Calculated properties

According to PBEsol, O10SbTaV2 (space group #75) ((001)-plane biaxial strain: +1.6%, cell clamped out of plane) has an average nearest-neighbor distance ⟨d_NN⟩ of 1.767 Å, a minimum first-shell distance around O of 1.711 Å and a longest O–X distance (X = first-shell neighbor) of 2.064 Å.
Experiment gives CsNdTe2 (R-3m) a volume of 40.78 Å³/atom (diffraction). At the MACE-MPA-0 (machine-learned potential) level, CsNdTe2 (space group R-3m) shows an average volume per atom of 42.9 Å3/atom.
According to SevenNet-l3i5 (machine-learned potential), Ag3Pt (space group #221) (+1.5% biaxial strain parallel to (001)) has an energy relative to the unstrained structure of 2.585 meV per atom and a mean in-plane stress σ_∥ (positive = tensile) of 1.508 GPa.
At the MACE-MPA-0 (machine-learned potential) level, GaInSe3 (space group #155) (remark: without LO-TO splitting) shows an ω_max(Γ) of 192 cm-1.
According to PET-OMat-S (machine-learned potential), CsLiN2Sn (space group #115) (-0.5% biaxial strain parallel to (001)) has an energy relative to the unstrained structure of 0.387 meV per atom and a mean in-plane stress σ_∥ (positive = tensile) of -0.631 GPa.
According to PBE, In2LaN5Sc2 (space group #160) (in the unit cell of YSc2In2N5) has an average nearest-neighbor distance ⟨d_NN⟩ of 2.300 Å and a mean distance between the lanthanum site and the 6 closest atoms of 2.484 Å.
According to WC, AlB5N3P3 (space group #38) (remark: doubtful: it includes the strain energy of another functional's geometry) has a heat of formation of -0.26 eV per atom.
At the MACE-MPA-0 (machine-learned potential) level, BaO6SrZr2 (space group #123) shows a lowest optical phonon frequency at Γ (imaginary shown as negative) of -58.39 cm-1.
At the vdW-DF level, CHf4NS2 (space group #164) shows a calculated energy gap of 0.00 eV.
According to MACE-MPA-0 (machine-learned potential), AgAuPb3 (space group #5) has a heat of formation of 0.01 eV per atom.
According to PBEsol, Ta5VN6 (space group Cm) (remark: doubtful) has a density of states within about 0.4 eV of the Fermi energy of 0.164 states/eV per atom.
According to MACE-MPA-0 (machine-learned potential), CdSe5Zn4 (space group #119) has an average volume per atom of 24.9 Å3/atom.
At the rVV10 level, O4TaW (space group #187) (-1.5% biaxial strain parallel to (0001)) (remark: doubtful) shows an energy relative to the unstrained structure of 10.50 meV per atom.
According to MACE-MPA-0 (machine-learned potential), Cd5SSe4 (space group #160) has a bulk modulus B of 41 GPa.
According to r2SCAN, Sn3N4 (tin nitride) (space group #173) (remark: doubtful: it includes the strain energy of another functional's geometry) has a ΔE relative to P31c of -3.56 meV per atom.
According to LDA, As2CoMn (space group #31) (at 8 GPa) has a density of states within about 0.2 eV of the Fermi energy of 0.814 states/eV per atom, a near-E_F spin polarization of -60.60 % and a largest on-site spin moment of 1.069 μB.
According to PBEsol, O2PbZn (space group #129) (+3% biaxial strain parallel to (001)) has a lowest optical phonon frequency at Γ (imaginary shown as negative) of 25.40 cm-1.
According to PBE, Heusler TaRu2Al (space group Fm-3m) has a ν (Hill average) of 0.263, a longitudinal sound speed in the polycrystalline material of 6.066 km s⁻¹, a shear sound speed (polycrystalline) of 3.440 km s⁻¹ and a Debye temperature from elastic constants of 464.9 K.
Measurements on unstrained PtS2 (P-3m1) find a band gap of 0.95 eV (layer-type structure). At the GW (G0W0 from PBE) level, PtS2 (platinum disulfide) (space group #186) (in the unit cell of SnS2) shows a calculated energy gap of 1.80 eV.
According to LDA (VWN), CP5Ta6 (space group #10) has a calculated energy gap of 0.00 eV.
According to PBE, Ti3TaCo12 (space group R-3m) has a density of states within about 0.4 eV of the Fermi energy of 1.206 states/eV per atom.
According to PBEsol, Hf5N6Ti (space group #123) has a heat of formation of -1.96 eV per atom.
According to PBEsol, CN2Sr6Te (space group #123) (at 2 GPa) has a lattice constant a of 4.943 Å, a lattice constant c of 9.974 Å, a ρ_calc of 4.724 g/cm^3, an average nearest-neighbor distance ⟨d_NN⟩ of 2.670 Å, a minimum first-shell distance around N of 2.471 Å and a longest N–X distance (X = first-shell neighbor) of 2.516 Å.
At the LDA level, LaYO3 (lanthanum yttrium oxide) (space group #164) shows a lowest optical phonon frequency at Γ (imaginary shown as negative) of 75.22 cm-1, a mean high-frequency relative permittivity of 4.756, a static refractive index n(0) averaged over directions of 2.181 and a birefringence Δn (n_e − n_o) of -0.015.